Computed values

formula  symmetry  case  experiment  functional  remark  result
AsSbSe2Te  -  sheet  -  PBEsol+D3(BJ)  doubtful: it includes the strain energy of another functional's geometry  heat of formation 0.02 eV/atom
CoNiCu₂  P4mm  -  -  RPBE  -  electronic density of states near the Fermi level (within about 0.4 eV) 0.823 states/eV per atom; spin polarisation in the vicinity of the Fermi level -59.11 %; highest spin magnetic moment among all atomic sites 1.756 Bohr magnetons
cubic AlLaO₃  -  -  volume = 11.08 Å³/atom (diffraction)  r2SCAN meta-GGA  -  cell volume per atom 10.9 Å^3/atom
Hf2GeSiO8  I-4  -  -  DFT (PBEsol)  -  cell volume per atom 9.9 Å^3/atom
ZnMnSeS  P3m1  2 + 2 superlattice  -  HSE06 hybrid DFT  -  calculated electronic band gap 1.72 eV
ordered CsCaBr₁.₅Cl₁.₅  P6̄m2  1 + 1 superlattice  -  PET-OMAD-S+D3(BJ) (machine-learned potential)  -  largest normal-mode wavenumber at the simulation cell's Brillouin-zone center 319.6 1/cm
ordered BeI₀.₅Br₁.₅  Cm  -  -  rev-vdW-DF2  -  heat of formation -1.15 eV/atom
ordered LaPtSi₀.₅Ge₀.₅  Imm2  1 + 1 superlattice  -  r2SCAN meta-GGA  -  heat of formation -1.25 eV/atom